DFT results

ZnPt2In [Pmm2], +0.5% biaxial strain in the (010) plane | r2SCAN+SOC | volume per atom: 16.1 Å^3/atom
Hf2ZrAg [P4/mmm] | PBEsol | volume per atom: 20.4 Å^3/atom
LaRhBiO₆ [#149] | r2SCAN+rVV10 | volume per atom: 14.3 Å^3/atom
Ga$_2$In$_2$S$_3$Se [Cm, No. 8], +1% (100) biaxial strain | r2SCAN+D3(BJ) | volume per atom: 25.1 Å^3/atom
GaBNSb [P3m1, No. 156], +1.2% (0001) biaxial strain | PBEsol | volume per atom: 15.2 Å^3/atom
CaAsPN$_4$ [Cc, No. 9] | BEEF-vdW | volume per atom: 13.1 Å^3/atom
YNaSeTe [I2$_1$2$_1$2$_1$, No. 24], +1.6% (001) biaxial strain | r2SCAN | volume per atom: 33.8 Å^3/atom
Sr2AlNbO6 [I4/m] | HSE06 (remark: doubtful) | volume per atom: 11.7 Å^3/atom
Ni7Al [I4/mmm], -1.5% biaxial strain in the (100) plane | r2SCAN | volume per atom: 10.6 Å^3/atom
Sn$_5$Ge$_2$Si$_3$ [R3m, No. 160], P = 1 GPa | r2SCAN | volume per atom: 27.5 Å^3/atom
Al$_3$In$_2$N$_5$ [R3m, No. 160], P = 20 GPa | r2SCAN | volume per atom: 11.3 Å^3/atom
Mg$_3$CaO$_4$ [Cmmm, No. 65] | MACE-MPA-0 (machine-learned potential) | volume per atom: 10.8 Å^3/atom
BeHgCd$_2$S$_4$ [Pmm2, No. 25] | PBEsol | volume per atom: 21.7 Å^3/atom
ZnSr$_2$Te$_2$F$_2$ [P$\bar{4}$m2, No. 115], +1.2% (100) biaxial strain | LDA | volume per atom: 23.0 Å^3/atom
AlZnCu$_4$ [C2/m, No. 12] | BEEF-vdW | volume per atom: 13.0 Å^3/atom
Zn$_2$Cd$_2$MgS$_5$ [R3m, No. 160] | PBEsol | volume per atom: 22.0 Å^3/atom
Cd$_4$TeS$_3$ [P$\bar{4}$3m, No. 215] | r2SCAN | volume per atom: 27.6 Å^3/atom
silver gallium selenide [P$\bar{4}$m2, No. 115], uniaxial [110] strain of +2.4% | LAK | volume per atom: 26.4 Å^3/atom; vs measured: unstrained AgGaSe2 (I-42d): volume = 24.42 Å³/atom (diffraction)
RhPdCuAl [F-43m], at 12 GPa | WC | volume per atom: 12.5 Å^3/atom
Y2ScInN4 [Pmmm] | HSE06 | volume per atom: 13.3 Å^3/atom
Ga$_2$Au$_2$CaSr [P$\bar{3}$m1, No. 164] | HISS | volume per atom: 23.3 Å^3/atom
ScMgGe$_2$ [P4/mmm, No. 123] | MACE-MPA-0 (machine-learned potential) | volume per atom: 18.6 Å^3/atom
ZrNbCN [R3m, No. 160] | PBEsol | volume per atom: 11.5 Å^3/atom
B2 cobalt aluminide [Pm$\bar{3}$m, No. 221] | MACE-MPA-0 (machine-learned potential) | volume per atom: 11.6 Å^3/atom
Si4GeSn3 [Pmm2], at 0.5 GPa | PBEsol | volume per atom: 25.1 Å^3/atom
indium niobate [Cmcm, No. 63] | PBEsol | volume per atom: 14.8 Å^3/atom; vs measured: InNbO4 (P2/c): volume = 11.96 Å³/atom (diffraction)
ScIn3 [Fm-3m] | r2SCAN | volume per atom: 24.3 Å^3/atom; vs measured: ScIn3 (Pm-3m): volume = 22.18 Å³/atom (diffraction)
C-type lutetium pyrosilicate | LDA | volume per atom: 12.3 Å^3/atom; vs measured: volume = 12.51 Å³/atom (293 K, diffraction)
InAuS$_2$ [R$\bar{3}$m, No. 166] | PBEsol | volume per atom: 23.5 Å^3/atom
Ba2CaWO6 [C2/m] | PBEsol | volume per atom: 14.6 Å^3/atom; vs measured: Ba2CaWO6 (I4/m): volume = 14.76 Å³/atom (diffraction)
PbB$_2$SO$_2$F$_2$ [Cm, No. 8] | optB86b-vdW | volume per atom: 12.6 Å^3/atom
YSc2Au3 [P4/mmm] | PBEsol | volume per atom: 20.0 Å^3/atom